Computed values

| compound | symmetry | system | method | remark | result | measured |
|---|---|---|---|---|---|---|
| NaCuTa2O6 | No. 146 | under an applied pressure of 2 GPa | PBE | - | electron effective mass m* 0.61 m0 | - |
| w-InN | - | - | vdW-DF-cx | without LO-TO splitting | ω_max(Γ) 557 cm-1 | InN (F-43m): highest zone-centre phonon 457 cm⁻¹ (film, Raman scattering) |
| NaNbO2 | No. 164 | - | SevenNet-0 (machine-learned potential) | - | average volume per atom 12.6 A^3/atom | NaNbO2 (P63/mmc): volume 11.01 Å³/atom (diffraction) |
| Mg6ZnS7 | No. 166 | (0001) plane strained biaxially by -2.25% | HSE06 | - | computed minimum vertical band gap 3.360 eV | - |
| Pt3ZnO6 | Cmmm | - | GW (G₀W₀@PBEsol) | - | computed minimum vertical band gap 1.024 eV | - |
| NaCuO | No. 139 | - | RPBE | - | electron effective mass m* 0.63 m0 | - |
| Ba2NbSnO6 | No. 123 | - | MACE-MPA-0 (machine-learned potential) | - | stiffness matrix element C44 65.00 GPa; VRH Poisson's ratio 0.095; polycrystalline longitudinal sound velocity 4.882 km/s; transverse acoustic velocity vT in polycrystalline form 3.265 km/s; Debye temperature (elastic) 431.9 K | - |
| Cs2AgInCl6 double perovskite | - | - | PBE0 | - | computed electronic band gap 3.01 eV | - |